Calculated properties

Within PET-OMat-S (machine-learned potential), rock-salt CrN (Fm-3m) (remark: not the ground state) is found to have a Voigt–Reuss–Hill shear modulus of 136.0 GPa, an isotropic Young's modulus in the Voigt–Reuss–Hill (VRH) scheme of 332.8 GPa, a second-order elastic constant C11 of 452.8 GPa, a second-order elastic constant C12 of 74.32 GPa, a second-order elastic constant C44 of 108.8 GPa and a νH of 0.223. In experiments on it, the Young's modulus is 400 GPa (B1-NaCl). In experiments on CrN (Fm-3m), the C11 is 540 GPa (film, X-ray diffraction strain analysis of a polycrystalline coating) and the Poisson's ratio is 0.22 (film).
Sc2InAlN4 (Cm) was studied in PET-OMat-S (machine-learned potential), where its Voigt–Reuss–Hill shear modulus equals 119.4 GPa and its isotropic Young's modulus in the Voigt–Reuss–Hill (VRH) scheme equals 296.7 GPa.
Mg4CdS5 (R3m) was studied in MACE-MPA-0 (machine-learned potential), where its Voigt–Reuss–Hill shear modulus equals 18.27 GPa, its isotropic Young's modulus in the Voigt–Reuss–Hill (VRH) scheme equals 49.40 GPa, its second-order elastic constant C11 equals 86.47 GPa, its second-order elastic constant C12 equals 43.42 GPa, its second-order elastic constant C13 equals 37.02 GPa and its second-order elastic constant C33 equals 91.27 GPa.
Ga4SbAs3 (P-43m, no. 215) (in the unit cell of In4SbAs3) was studied in GFN1-xTB (tight binding), where its Voigt–Reuss–Hill shear modulus equals 20.57 GPa, its isotropic Young's modulus in the Voigt–Reuss–Hill (VRH) scheme equals 48.30 GPa, its second-order elastic constant C11 equals 47.42 GPa, its second-order elastic constant C12 equals 13.36 GPa, its second-order elastic constant C44 equals 23.33 GPa and its νH equals 0.174.
Within DFT (PBE), ScInN2 (P3m1, no. 156) is found to have a Voigt–Reuss–Hill shear modulus of 46.65 GPa, an isotropic Young's modulus in the Voigt–Reuss–Hill (VRH) scheme of 124.5 GPa, a second-order elastic constant C11 of 207.0 GPa, a second-order elastic constant C12 of 106.9 GPa and a second-order elastic constant C13 of 90.23 GPa.
Within PBE+D3(BJ), MgZnO2 (P3m1, no. 156) is found to have a Voigt–Reuss–Hill shear modulus of 41.25 GPa, an isotropic Young's modulus in the Voigt–Reuss–Hill (VRH) scheme of 112.0 GPa and a total-energy difference E − E_I-42d of -21.31 meV/atom.
Within GFN1-xTB (tight binding), Al4NP3 (R3m, no. 160) is found to have a Voigt–Reuss–Hill shear modulus of 34.45 GPa, an isotropic Young's modulus in the Voigt–Reuss–Hill (VRH) scheme of 89.26 GPa, a second-order elastic constant C11 of 124.9 GPa, a second-order elastic constant C12 of 53.84 GPa, a second-order elastic constant C13 of 39.69 GPa and a second-order elastic constant C33 of 138.7 GPa.
Within DFT (PBEsol), SrBaHf2O6 (P4/mmm, no. 123) is found to have a Voigt–Reuss–Hill shear modulus of 106.3 GPa, an isotropic Young's modulus in the Voigt–Reuss–Hill (VRH) scheme of 265.0 GPa, a second-order elastic constant C11 of 360.1 GPa, a second-order elastic constant C12 of 82.93 GPa and a second-order elastic constant C13 of 80.69 GPa.
Within SevenNet-0 (machine-learned potential), BeCd3Se2Te2 (P3m1) (remark: doubtful: the cell is unstable against strain in DFT) is found to have a Voigt–Reuss–Hill shear modulus of 8.42 GPa, an isotropic Young's modulus in the Voigt–Reuss–Hill (VRH) scheme of 23.56 GPa, a second-order elastic constant C11 of 43.77 GPa, a second-order elastic constant C12 of 34.46 GPa, a second-order elastic constant C13 of 30.65 GPa and a second-order elastic constant C33 of 85.72 GPa.
Within PET-MAD-S 1.6 (machine-learned potential), NbMoN2 (Cm) is found to have a Voigt–Reuss–Hill shear modulus of 183.2 GPa and an isotropic Young's modulus in the Voigt–Reuss–Hill (VRH) scheme of 453.4 GPa.
wurtzite magnesia was studied in revPBE, where its Voigt–Reuss–Hill shear modulus equals 47.26 GPa, its isotropic Young's modulus in the Voigt–Reuss–Hill (VRH) scheme equals 123.7 GPa, its second-order elastic constant C11 equals 181.7 GPa, its second-order elastic constant C12 equals 87.37 GPa and its second-order elastic constant C13 equals 80.50 GPa. Experimentally, MgO (NaCl type, Fm-3m) has a Young's modulus of 310 GPa (polycrystal). Experimentally, MgO (periclase, Fm-3m) has a shear modulus of 130.3 GPa (298 K, isotropic average).
Within GFN1-xTB (tight binding), PbSi3C4 (Cm, no. 8) is found to have a Voigt–Reuss–Hill shear modulus of 106.0 GPa, an isotropic Young's modulus in the Voigt–Reuss–Hill (VRH) scheme of 264.6 GPa, a νH of 0.248, a longitudinal acoustic velocity (polycrystalline average) of 7.506 km/s and an aggregate shear-wave velocity VS of 4.343 km/s.
Within DFT (PBEsol), sylvite (potassium chloride) is found to have a Voigt–Reuss–Hill shear modulus of 9.99 GPa, an isotropic Young's modulus in the Voigt–Reuss–Hill (VRH) scheme of 25.41 GPa, a second-order elastic constant C11 of 43.60 GPa, a second-order elastic constant C12 of 6.12 GPa and a second-order elastic constant C44 of 6.37 GPa. In experiments on KCl (Fm-3m), the shear modulus is 9.44 GPa (rock salt, 295 K, Hill average from single-crystal elastic constants, ultrasonic pulse), the Young's modulus is 24.1 GPa, the C11 is 40.3 GPa (300 K), the C12 is 6.8 GPa (single crystal, 298 K) and the C44 is 6.27 GPa (sylvite, single crystal, 298 K).
Within MACE-MPA-0 (machine-learned potential), TiTaWAl9 (Fmm2, no. 42) is found to have a Voigt–Reuss–Hill shear modulus of 100.7 GPa and an isotropic Young's modulus in the Voigt–Reuss–Hill (VRH) scheme of 248.1 GPa.
Within PET-MAD-S 1.6 (machine-learned potential), Cs3Cl2Br (Immm, no. 71) is found to have a Voigt–Reuss–Hill shear modulus of 6.13 GPa, an isotropic Young's modulus in the Voigt–Reuss–Hill (VRH) scheme of 15.91 GPa, a νH of 0.299, a longitudinal acoustic velocity (polycrystalline average) of 2.504 km/s, an aggregate shear-wave velocity VS of 1.341 km/s and a θD from the mean sound velocity of 125.7 K.
Within SevenNet-l3i5 (machine-learned potential), Si4SSe7 (C2, no. 5) is found to have a Voigt–Reuss–Hill shear modulus of 13.37 GPa, an isotropic Young's modulus in the Voigt–Reuss–Hill (VRH) scheme of 32.25 GPa, a νH of 0.206, a longitudinal acoustic velocity (polycrystalline average) of 3.177 km/s, an aggregate shear-wave velocity VS of 1.934 km/s and a θD from the mean sound velocity of 212.1 K.
Cd2HfO4 (Pbam, no. 55) was studied in SevenNet-l3i5 (machine-learned potential), where its Voigt–Reuss–Hill shear modulus equals 43.24 GPa and its isotropic Young's modulus in the Voigt–Reuss–Hill (VRH) scheme equals 114.7 GPa.
TiSiO4 (Cmmm) was studied in PET-MAD-S 1.6 (machine-learned potential), where its Voigt–Reuss–Hill shear modulus equals 149.9 GPa and its isotropic Young's modulus in the Voigt–Reuss–Hill (VRH) scheme equals 375.9 GPa.
Within DFT (PBEsol), Hg2SSe (P63mc) (remark: doubtful) is found to have a Voigt–Reuss–Hill shear modulus of 13.51 GPa, an isotropic Young's modulus in the Voigt–Reuss–Hill (VRH) scheme of 37.45 GPa, a second-order elastic constant C11 of 73.11 GPa, a second-order elastic constant C12 of 50.59 GPa, a second-order elastic constant C13 of 39.83 GPa and a second-order elastic constant C33 of 86.79 GPa.
Mg6AuSb (Amm2, no. 38) was studied in PET-OMat-S (machine-learned potential), where its Voigt–Reuss–Hill shear modulus equals 14.81 GPa, its isotropic Young's modulus in the Voigt–Reuss–Hill (VRH) scheme equals 39.66 GPa, its νH equals 0.339, its longitudinal acoustic velocity (polycrystalline average) equals 3.738 km/s, its aggregate shear-wave velocity VS equals 1.844 km/s and its θD from the mean sound velocity equals 219.5 K.
CaCdSi2O6 (C2/c, no. 15) was studied in SevenNet-l3i5 (machine-learned potential), where its Voigt–Reuss–Hill shear modulus equals 31.65 GPa, its isotropic Young's modulus in the Voigt–Reuss–Hill (VRH) scheme equals 83.14 GPa, its νH equals 0.314, its longitudinal acoustic velocity (polycrystalline average) equals 5.416 km/s, its aggregate shear-wave velocity VS equals 2.823 km/s and its θD from the mean sound velocity equals 402.7 K.
Within SevenNet-l3i5 (machine-learned potential), LuGaAl2O6 (R3, no. 146) is found to have a Voigt–Reuss–Hill shear modulus of 86.38 GPa, an isotropic Young's modulus in the Voigt–Reuss–Hill (VRH) scheme of 224.0 GPa, a second-order elastic constant C11 of 339.4 GPa, a second-order elastic constant C12 of 153.2 GPa, a second-order elastic constant C13 of 99.74 GPa and a second-order elastic constant C33 of 285.4 GPa.
ZrSnGe2O8 (Cmmm, no. 65) was studied in SevenNet-0 (machine-learned potential), where its Voigt–Reuss–Hill shear modulus equals 99.02 GPa, its isotropic Young's modulus in the Voigt–Reuss–Hill (VRH) scheme equals 254.1 GPa, its νH equals 0.283, its longitudinal acoustic velocity (polycrystalline average) equals 7.446 km/s, its aggregate shear-wave velocity VS equals 4.095 km/s and its θD from the mean sound velocity equals 605.2 K.
Within PBEsol+D3(BJ), MgBeSe2 (P63mc, no. 186) (remark: doubtful) is found to have a Voigt–Reuss–Hill shear modulus of 21.41 GPa, an isotropic Young's modulus in the Voigt–Reuss–Hill (VRH) scheme of 58.14 GPa, a second-order elastic constant C11 of 102.6 GPa, a second-order elastic constant C12 of 50.36 GPa, a second-order elastic constant C13 of 43.18 GPa and a second-order elastic constant C33 of 138.3 GPa.